Simulation summary

Co3SeSi2S in R3m by PET-OMat-S (machine-learned potential) → modulus of rigidity (Hill average) 79.45 GPa, Hill-averaged Young's modulus 199.6 GPa, elastic tensor component C$_{11}$ 224.6 GPa, elastic tensor component C$_{12}$ 77.43 GPa, elastic tensor component C$_{13}$ 87.07 GPa, elastic tensor component C$_{33}$ 285.8 GPa
AuSbSn2 in P-3m1 by PET-OMat-S (machine-learned potential) → modulus of rigidity (Hill average) 6.59 GPa, Hill-averaged Young's modulus 18.71 GPa, elastic tensor component C$_{11}$ 47.06 GPa, elastic tensor component C$_{12}$ 34.64 GPa, elastic tensor component C$_{13}$ 52.43 GPa, elastic tensor component C$_{33}$ 73.99 GPa
AlSb in F-43m by rSCAN → modulus of rigidity (Hill average) 32.89 GPa, Hill-averaged Young's modulus 82.45 GPa, elastic tensor component C$_{11}$ 86.55 GPa, elastic tensor component C$_{12}$ 40.40 GPa, elastic tensor component C$_{44}$ 41.70 GPa [measured: shear modulus 31.9 GPa, Young's modulus 83 GPa (polycrystal, 298 K), C11 89.4 GPa (300 K), C12 43.4 GPa (cubic), C44 41.5 GPa (300 K)]
rutile SnO$_{2}$, relaxed from the Pnnm structure by MACE-MPA-0 (machine-learned potential) → modulus of rigidity (Hill average) 84.54 GPa, Hill-averaged Young's modulus 218.2 GPa, elastic tensor component C$_{11}$ 218.8 GPa, elastic tensor component C$_{12}$ 139.2 GPa, elastic tensor component C$_{13}$ 130.0 GPa, elastic tensor component C$_{33}$ 355.1 GPa [measured: shear modulus 101.67 GPa (rutile, 298 K, Hill average from single-crystal constants, ultrasonic pulse), Young's modulus 262 GPa (single crystal, Voigt-Reuss-Hill average of ultrasonic elastic constants), C11 261.7 GPa (single crystal), C12 177 GPa (single crystal, ultrasonic pulse superposition), C13 155.5 GPa (single crystal), C33 449 GPa (single crystal, ultrasonic pulse superposition)]
CdCu3O4 in P3m1 by PET-OMat-S (machine-learned potential) → modulus of rigidity (Hill average) 8.33 GPa, Hill-averaged Young's modulus 24.41 GPa, elastic tensor component C$_{11}$ 132.6 GPa, elastic tensor component C$_{12}$ 101.8 GPa, elastic tensor component C$_{13}$ 99.80 GPa, elastic tensor component C$_{33}$ 190.8 GPa
LaZnPO in P4/nmm by SevenNet-0+D3(BJ) (machine-learned potential) → modulus of rigidity (Hill average) 37.89 GPa, Hill-averaged Young's modulus 98.12 GPa, elastic tensor component C$_{11}$ 142.2 GPa, elastic tensor component C$_{12}$ 65.54 GPa, elastic tensor component C$_{13}$ 54.39 GPa, elastic tensor component C$_{33}$ 99.27 GPa
MgGa2N2 in R-3m by MACE-MPA-0 (machine-learned potential) → modulus of rigidity (Hill average) 45.17 GPa, Hill-averaged Young's modulus 115.0 GPa, elastic tensor component C$_{11}$ 178.2 GPa, elastic tensor component C$_{12}$ 59.34 GPa, elastic tensor component C$_{13}$ 10.31 GPa, elastic tensor component C$_{33}$ 245.8 GPa
cubic CsCdCl$_{3}$ by DFT (LDA) → modulus of rigidity (Hill average) 18.61 GPa, Hill-averaged Young's modulus 48.54 GPa, polycrystalline Poisson's ratio ν (Hill average) 0.304, speed of sound (longitudinal, polycrystalline) 3.940 km s⁻¹, polycrystalline transverse sound velocity 2.089 km s⁻¹
trigonal Hg$_{2}$Zn$_{4}$Se$_{3}$Te$_{3}$ in P3m1 by SevenNet-l3i5 (machine-learned potential) → modulus of rigidity (Hill average) 15.26 GPa, Hill-averaged Young's modulus 40.85 GPa, elastic tensor component C$_{11}$ 61.27 GPa, elastic tensor component C$_{12}$ 34.45 GPa, elastic tensor component C$_{13}$ 27.35 GPa, elastic tensor component C$_{33}$ 80.02 GPa
trigonal ScGaAl$_{4}$N$_{6}$ in P3m1 by SevenNet-0 (machine-learned potential) → modulus of rigidity (Hill average) 83.29 GPa, Hill-averaged Young's modulus 217.3 GPa, elastic tensor component C$_{11}$ 311.4 GPa, elastic tensor component C$_{12}$ 134.8 GPa, elastic tensor component C$_{13}$ 114.1 GPa, elastic tensor component C$_{33}$ 319.5 GPa
PbSiC2 in P3m1 by MACE-MPA-0 (machine-learned potential) → modulus of rigidity (Hill average) 51.80 GPa, Hill-averaged Young's modulus 140.2 GPa, elastic tensor component C$_{11}$ 218.9 GPa, elastic tensor component C$_{12}$ 90.36 GPa, elastic tensor component C$_{13}$ 132.0 GPa, elastic tensor component C$_{33}$ 339.9 GPa
monoclinic PbGeSi$_{4}$N$_{8}$ in Pm by PET-OMat-S (machine-learned potential) → modulus of rigidity (Hill average) 74.40 GPa, Hill-averaged Young's modulus 192.2 GPa, polycrystalline Poisson's ratio ν (Hill average) 0.292, speed of sound (longitudinal, polycrystalline) 7.148 km s⁻¹, polycrystalline transverse sound velocity 3.874 km s⁻¹, Debye temperature from elastic wave velocities 561.1 K
zinc-blende ZnO by DFT-PBE → modulus of rigidity (Hill average) 40.65 GPa, Hill-averaged Young's modulus 110.4 GPa, elastic tensor component C$_{11}$ 156.8 GPa, elastic tensor component C$_{12}$ 116.3 GPa, elastic tensor component C$_{44}$ 64.59 GPa [measured: ZnO (P63mc): Young's modulus 116 GPa (ceramic, 298 K, 1.8% porosity); ZnO (wurtzite, P63mc): shear modulus 46 GPa (single crystal, average computed from measured stiffnesses)]
fcc Pd by MACE-MPA-0 (machine-learned potential) → modulus of rigidity (Hill average) 46.28 GPa, Hill-averaged Young's modulus 125.1 GPa, elastic tensor component C$_{11}$ 170.7 GPa, elastic tensor component C$_{12}$ 125.5 GPa, elastic tensor component C$_{44}$ 74.48 GPa, polycrystalline Poisson's ratio ν (Hill average) 0.352 [measured: shear modulus 43 GPa (polycrystal), Young's modulus 117 GPa (fcc), C11 227 GPa (fcc, 300 K), C12 176.1 GPa (fcc), C44 71.7 GPa (single crystal, 300 K, adiabatic), Poisson's ratio 0.394 (fcc)]
SrZrS2F2 in P4mm by SevenNet-0 (machine-learned potential) → modulus of rigidity (Hill average) 39.17 GPa, Hill-averaged Young's modulus 104.0 GPa, elastic tensor component C$_{11}$ 144.1 GPa, elastic tensor component C$_{12}$ 58.42 GPa, elastic tensor component C$_{13}$ 83.06 GPa, elastic tensor component C$_{33}$ 184.6 GPa
orthorhombic VWCN in Pmm2 by SevenNet-l3i5 (machine-learned potential) → modulus of rigidity (Hill average) 177.0 GPa, Hill-averaged Young's modulus 457.5 GPa, polycrystalline Poisson's ratio ν (Hill average) 0.292, speed of sound (longitudinal, polycrystalline) 7.352 km s⁻¹, polycrystalline transverse sound velocity 3.983 km s⁻¹, Debye temperature from elastic wave velocities 620.4 K
tetragonal MnFe$_{2}$Pt$_{9}$ in P4/mmm by MACE-MPA-0 (machine-learned potential) → modulus of rigidity (Hill average) 93.95 GPa, Hill-averaged Young's modulus 249.4 GPa, elastic tensor component C$_{11}$ 335.2 GPa, elastic tensor component C$_{12}$ 193.8 GPa, elastic tensor component C$_{13}$ 193.5 GPa, elastic tensor component C$_{33}$ 331.6 GPa
trigonal GaAlPSb in P3m1 by MACE-MPA-0 (machine-learned potential) → modulus of rigidity (Hill average) 30.91 GPa, Hill-averaged Young's modulus 79.39 GPa, elastic tensor component C$_{11}$ 97.29 GPa, elastic tensor component C$_{12}$ 43.18 GPa, elastic tensor component C$_{13}$ 35.72 GPa, elastic tensor component C$_{33}$ 130.0 GPa
TiW2CN2 in P-6m2 by PET-OMat-S (machine-learned potential) → modulus of rigidity (Hill average) 233.3 GPa, Hill-averaged Young's modulus 567.1 GPa, elastic tensor component C$_{11}$ 652.9 GPa, elastic tensor component C$_{12}$ 184.2 GPa, elastic tensor component C$_{13}$ 139.3 GPa, elastic tensor component C$_{33}$ 762.1 GPa
trigonal Zr$_{2}$MoN$_{3}$ in P-3m1 by PET-OMat-S (machine-learned potential) → modulus of rigidity (Hill average) 87.34 GPa, Hill-averaged Young's modulus 234.8 GPa, elastic tensor component C$_{11}$ 337.1 GPa, elastic tensor component C$_{12}$ 200.5 GPa, elastic tensor component C$_{13}$ 198.3 GPa, elastic tensor component C$_{33}$ 390.8 GPa
Cs2SnF6 in Fm-3m by PET-MAD-S 1.6+D3(BJ) (machine-learned potential) → modulus of rigidity (Hill average) 18.72 GPa, Hill-averaged Young's modulus 42.28 GPa, elastic tensor component C$_{11}$ 43.46 GPa, elastic tensor component C$_{12}$ 6.79 GPa, elastic tensor component C$_{44}$ 18.98 GPa, polycrystalline Poisson's ratio ν (Hill average) 0.129
Ge3S2Se in P-3m1 by PET-OMAD-S (machine-learned potential) → modulus of rigidity (Hill average) 36.20 GPa, Hill-averaged Young's modulus 92.46 GPa, elastic tensor component C$_{11}$ 116.0 GPa, elastic tensor component C$_{12}$ 37.18 GPa, elastic tensor component C$_{13}$ 54.82 GPa, elastic tensor component C$_{33}$ 95.90 GPa
cubic ordered Nb$_{0.5}$Ta$_{0.5}$Mo in Fm-3m by PET-MAD-S 1.6 (machine-learned potential) → modulus of rigidity (Hill average) 73.48 GPa, Hill-averaged Young's modulus 191.2 GPa, elastic tensor component C$_{11}$ 275.1 GPa, elastic tensor component C$_{12}$ 102.8 GPa, elastic tensor component C$_{44}$ 66.08 GPa, polycrystalline Poisson's ratio ν (Hill average) 0.301
rhombohedral ordered AlP$_{0.5}$As$_{0.5}$ in R3m by GFN1-xTB (tight binding) → modulus of rigidity (Hill average) 33.57 GPa, Hill-averaged Young's modulus 86.61 GPa, elastic tensor component C$_{11}$ 122.1 GPa, elastic tensor component C$_{12}$ 47.34 GPa, elastic tensor component C$_{13}$ 38.04 GPa, elastic tensor component C$_{33}$ 127.5 GPa